Simulation summary

Ac2SeH4 [R-3m] | DFT-r2SCAN | hole mass (harmonic mean over directions): 0.428 m_e | shear modulus (Hill average): 40.11 GPa | Young's modulus (Hill average): 99.66 GPa | elastic constant C11: 136.4 GPa | elastic constant C12: 38.93 GPa
monoclinic Zr5Fe [C2/m] | vdW-DF-C09 | computed band gap: 0.00 eV
Pt3S3TeSe2 [Cm], +1.6% biaxial strain in the (001) plane | DFT-r2SCAN | density of states within about 0.2 eV of the Fermi level: 0.113 states/eV per atom
triclinic HfGe3O8 [P-1], P-1 ordered phase, 41% dissimilar pairs | DFT-HSE06 | density: 7.379 g/cm³ | mean distance to the nearest neighbour: 1.860 Å | lattice constant a: 6.497 Å | lattice constant b: 6.779 Å | lattice constant c: 6.983 Å
tetragonal Ta2Ni2AlIn [P-4m2], with the lattice vectors of Ta2Pt2AlIn | DFT (LDA) | bulk modulus: 85 GPa
tetragonal BaTiSn2O6 [P4mm] | OFR2 (remark: doubtful: it relaxed to a cell whose proportions differ from the given one's by over 8%) | computed band gap: 1.09 eV
monoclinic Mg2Ta2O7 [C2/m] | DD-r2SCANH | computed smallest direct gap: 6.991 eV | median energy of the optical transitions: 11.98 eV
Sc2Hf2O7 [Fd-3m] | SevenNet-l3i5 (machine-learned potential) | shear modulus (Hill average): 82.54 GPa | Young's modulus (Hill average): 212.8 GPa | elastic constant C11: 329.1 GPa | elastic constant C12: 87.37 GPa | elastic constant C44: 63.67 GPa | Poisson's ratio (Hill average): 0.289
trigonal Si6C5Sn [P3m1], 1.5 GPa | v2-sregTM | density of states within about 0.4 eV of the Fermi level: 0.239 states/eV per atom
cubic CoPtPdCu [F-43m] | AM05 (remark: doubtful: it includes the strain energy of another functional's geometry) | energy of formation: 0.02 eV per atom
tetragonal CoNi5In2 [I4/mmm] | DFT-PBEsol | bulk modulus: 178 GPa
rhombohedral LaMgGeI [R-3m] | HSE06+D3(BJ) | computed smallest direct gap: 1.518 eV
hexagonal InBi2 [P6/mmm] | SCAN (remark: doubtful) | mean Fermi velocity: 10.69 10⁵ m/s
monoclinic Al2Se5 [C2/m] | rVV10 | mean electron mass: 0.23 electron masses
trigonal VHf3S7Se [P3m1] | SevenNet-l3i5 (machine-learned potential) (remark: doubtful: it includes the strain energy of another functional's geometry) | energy of formation: -1.31 eV per atom
C18H14O2S2 [P-1], at 2 GPa | r2SCAN+D3(BJ)-ATM | hole mass (harmonic mean over directions): 1.341 m_e
orthorhombic RbScGaF7 [Imma] | DFT-r2SCAN | median energy of the optical transitions: 14.04 eV | energy relative to the Amm2 order: -10.44 meV/atom
SrNiGe2 [Cmcm], +2.4% biaxial strain in the (010) plane | DFT-r2SCAN | lattice constant a: 4.512 Å | lattice constant b: 16.81 Å | lattice constant c: 4.279 Å | density: 5.968 g/cm³ | mean distance to the nearest neighbour: 2.587 Å | shortest distance from Ge to its first shell of neighbours: 2.358 Å [observed: SrNiGe2 (Cmcm): a = 4.429, b = 17.42, c = 4.2 Å (single crystal, single-crystal X-ray diffraction, on the paper's own axes)]
C12H4I4O2S4 [P-1], -1% biaxial strain in the (100) plane | r2SCAN+rVV10 | lattice constant a: 6.902 Å | lattice constant b: 7.356 Å | lattice constant c: 9.646 Å | density: 3.186 g/cm³ | mean distance to the nearest neighbour: 1.426 Å | shortest distance from O to its first shell of neighbours: 1.239 Å [observed: C12H4I4O2S4 (P-1): a = 7.1, b = 7.729, c = 9.751 Å (single crystal, 300 K, synchrotron single-crystal X-ray diffraction, on the paper's own axes)]
orthorhombic Sc2IrAgAl4 [Amm2] | DFT-r2SCAN | energy of formation: -0.66 eV per atom
tetragonal Ti2Al2WRu3 [P4mm] | rMS-RPBEl | computed band gap: 0.00 eV
orthorhombic CTe2 [Pbcn], 1.5 GPa | GW (G₀W₀@r2SCAN) | computed band gap: 1.16 eV
SrPb5Te6 [C2/m], +3% biaxial strain in the (001) plane, other dimensions held | DFT-HSE06 | mean electron mass: 0.20 electron masses
TaTiCo6 [Pmm2] | DFT-PBEsol | volume: 11.5 Å³ per atom
monoclinic PbS3 [P2_1/m], 1.5 GPa | DFT-HSE06 (remark: doubtful) | computed band gap: 0.35 eV
Zn3Sb2 [P-3m1] | DFT-HSE06 (remark: doubtful: it includes the strain energy of another functional's geometry) | energy relative to the C2/m structure: 88.99 meV/atom
TiMo4 [C2/m] | EAM (force field) | volume: 16.0 Å³ per atom
tetragonal V3Cr5 [P4/mmm] | BEEF-vdW | volume: 12.2 Å³ per atom
monoclinic Mo16AgAu [C2/m] | PET-MAD-S 1.6 (machine-learned potential) | shear modulus (Hill average): 80.85 GPa | Young's modulus (Hill average): 211.2 GPa | Poisson's ratio (Hill average): 0.306 | longitudinal speed of sound in a polycrystal: 5.234 km/s | transverse speed of sound in a polycrystal: 2.765 km/s | elastic Debye temperature: 364.8 K
rhombohedral CaPbC2O6 [R-3] | DFT (LDA) | onset of strong absorption (10 per μm): 4.234 eV | reflectance at 589 nm: 11.14 % | refractive index at 589 nm: 2.002 | extinction coefficient at 589 nm: 0.000 | refractive index at 193 nm: 2.167 | extinction coefficient at 193 nm: 0.889
triclinic SrTi2V2O9 [P1] | PBE+U | lattice constant a: 3.749 Å | lattice constant b: 6.351 Å | lattice constant c: 14.65 Å
tetragonal CdHg3Te4 [I-42m], biaxially strained by -1% in the (100) plane | HISS+SOC | computed band gap: 0.34 eV